In experiments on MoSi2 (I4/mmm), a = 3.205, c = 7.845 Å (C11b) and the density is 6.28 g/cm³ (tetragonal MoSi2 type). When α-moly disilicide is calculated with DFT-PBEsol, the lattice constant a is 3.194 Å, the lattice constant c is 7.829 Å, the density is 6.325 g/cm³, the mean distance to the nearest neighbour is 2.590 Å and the shortest distance between two atoms is 2.584 Å.

When a (010)-oriented slab of Nb-Mn compound NbMn (t_film ≈ 11 Å, surface ∥ parent {110}_cubic, outermost Mn → Cr) is calculated with vdW-DF-cx, the density of states within about 0.2 eV of the Fermi level is 1.088 states/eV per atom, the spin polarisation near the Fermi level is 13.35 % and the largest spin moment on one atom is 1.477 μB.

When GeS (orthorhombic layered, Pnma) is measured, the ionisation energy is 5.74 eV (XPS). We ran PBE0@PBE on a two-dimensional crystal of orthorhombic germanium(II) sulfide (Pnma) (3 ML) and found that its ionization potential is 5.58 eV.

We ran optB86b-vdW on an aluminum dopant on a silicon site (Al_Si) in A15 trichromium silicide (sublattice concentration 1/8) (remark: doubtful: it includes the strain energy of another functional's geometry) and found that its substitution energy is 1.06 eV.

We ran DFT-PBE on ZrSi2O6 (C222) (remark: doubtful) and found that its hole mass (harmonic mean over directions) is 1.892 m_e.

We ran DFT-PBEsol on FeRu (P4/mmm) (remark: doubtful) and found that its volume is 11.7 Å³/atom.

We ran DFT-PBEsol on a neutral oxygen vacancy (V_O) (next to 3 Al and 1 Zn) in ordered Zn0.5Cd0.5Ga0.5Al1.5O4 (R3m) (supercell size: 28 atoms) and found that its mean outward shift of the defect site's first shell of neighbours is -0.060 Å and its largest shift of a host atom is 0.345 Å.

We ran revPBE on the (001) surface of FeB-type HfSi (Pnma) (5.2 Å film) and found that its work function is 4.05 eV.

We ran PBEsol+D3 on the (110) surface of B1 barium monoselenide (13.9 Å slab) (remark: doubtful: it includes the strain energy of another functional's geometry) and found that its surface energy is 0.76 J/m2.

When Li4GeSiS6 (Cm) is calculated with DFT-PBE, the lattice constant a is 6.843 Å, the lattice constant b is 11.78 Å and the lattice constant c is 6.118 Å.

Measurements on SiO2 (amorphous) find an ionisation energy of 9.4 eV. We ran DFT (LDA) on the (001) surface of α-cristobalite SiO2 (P43212) (12.0 Å film) and found that its ionization potential is 8.16 eV.

When the (11-20) surface of ferroelectric lithium metatantalate (R3c) (5.1 Å slab) is calculated with DFT-PBE, the ionization potential is 6.39 eV.

When ordered InP0.5As0.5 (R-3m) is calculated with DFT-PBEsol, the formation energy is -0.05 eV/atom.

We ran rev-vdW-DF2 on MnIrBr6 (C2/c) and found that its volume is 26.8 Å³/atom.

When a copper dopant on a nickel site (Cu_Ni) in PtNiSi2 (platinum nickel silicide) (Pmc2_1) (sublattice concentration 1/8) is calculated with MACE-MPA-0 (machine-learned potential), the substitution energy is 1.34 eV.

We ran SevenNet-l3i5 (machine-learned potential) on a neutral gallium-on-aluminum antisite defect (Ga_Al) in Ga2AlAs3 (gallium aluminum arsenide) (P3m1) (pure-element reservoirs, 24-atom supercell) and found that its formation energy is 0.31 eV.